Computed values

Formula & Space group & Case & Method & Remark & Lattice thermal conductivity κ$_{L}$ along c at 300 K [W m⁻¹ K⁻¹] & expt. \\
\hline
CdHgS$_{2}$ & P3m1, trigonal & 3 + 3 superlattice & r²SCAN & doubtful & 0.922 & - \\
InGa$_{2}$AlAs$_{4}$ & P3m1, trigonal & - & r²SCAN & doubtful & 14.97 & - \\
Ga$_{3}$Al$_{2}$Sb$_{5}$ & R3m, rhombohedral & - & r²SCAN & doubtful: two programs disagree under PBEsol & 30.47 & - \\
2H-stannic sulfide & - & at 4.5 GPa & rev-vdW-DF2 & doubtful: two programs disagree under rev-vdW-DF2 & 4.516 & SnS2 (P-3m1): thermal conductivity 3.45 W/(m K) (nanostructure, 16 nm, in the basal plane, 295 K, microfabricated thermoelectric measurement platform) \\
SrAl$_{2}$TiO$_{6}$ & R$\bar{3}$, rhombohedral & - & GGA-PBEsol & doubtful & 4.635 & - \\
AlTe & R3m & at 4 GPa & r2SCAN+D3(BJ) & doubtful & 5.294 & - \\
2H-MoTe2 & P63/mmc & +2% uniaxial strain along [11-20] & rev-vdW-DF2 & doubtful: two programs disagree under rev-vdW-DF2 & 2.256 & unstrained MoTe2 (P63/mmc): thermal conductivity 2.5 W/(m K) (single crystal, along c, 300 K, TDTR) \\
HgZn$_{2}$S$_{3}$ & P6$_{3}$mc, hexagonal & - & r²SCAN & doubtful & 1.370 & - \\
MgZnO2 & P4/mmm & +3% uniaxial strain along [110] & GGA-PBEsol & doubtful: two programs disagree under PBEsol & 12.21 & - \\
Al$_{5}$P$_{4}$As & R3m, rhombohedral & - & r²SCAN & doubtful & 32.37 & - \\
LaScO$_{2}$S & P4mm, tetragonal & - & r²SCAN & doubtful & 12.13 & - \\
2H-WSe2 & P63/mmc & - & r2SCAN+D3(BJ) & doubtful: two programs disagree under rVV10 & 3.095 & thermal conductivity 2.2 W/(m K) (along c, 295 K, time-domain thermoreflectance) \\
GaAl$_{3}$B$_{2}$As$_{6}$ & P3m1, trigonal & - & r²SCAN & doubtful & 17.05 & - \\
HgZn$_{2}$S$_{2}$Te & P3m1, trigonal & - & r²SCAN & doubtful & 1.308 & - \\
InAl$_{3}$Sb$_{4}$ & R3m, rhombohedral & - & r²SCAN & doubtful & 11.73 & - \\
3R-molybdenum(IV) selenide & R3m, rhombohedral & - & r2SCAN+rVV10 & doubtful & 2.664 & MoSe2 (P63/mmc): thermal conductivity 2.5 W/(m K) (along c, 295 K, time-domain thermoreflectance) \\
Cd$_{3}$Hg$_{2}$S$_{4}$Te & R3m, rhombohedral & - & GGA-PBEsol & doubtful; metallic, and in good metals electrons carry most of the heat; the lattice part leaves out scattering by electrons, so may be too high & 0.349 & - \\
Sc$_{2}$In$_{2}$Al$_{3}$N$_{7}$ & R3m, rhombohedral & - & GGA-PBEsol & doubtful & 6.839 & - \\
CdZnS$_{2}$ & I$\bar{4}$2d, tetragonal & - & r²SCAN & doubtful & 9.872 & - \\
In$_{6}$P$_{5}$As & P$\bar{4}$m2, tetragonal & - & r²SCAN & doubtful & 28.95 & - \\
SrBe$_{2}$P$_{2}$ & P$\bar{3}$m1, trigonal & - & r²SCAN & doubtful & 10.01 & - \\
3R-tungsten(IV) sulfide & - & +3% shear strain between [1-100] and [11-20] & rev-vdW-DF2 & doubtful: two programs disagree under rev-vdW-DF2 & 3.136 & unstrained WS2 (P63/mmc): thermal conductivity 2.9 W/(m K) (along c, 295 K, frequency-domain thermoreflectance) \\
CdZn$_{7}$Te$_{8}$ & P3m1, trigonal & - & r²SCAN & doubtful & 5.989 & - \\
InAl4P4As & R3m & - & GGA-PBEsol & doubtful: the differences between the cells may be largely numerical noise or rounding & 14.17 & - \\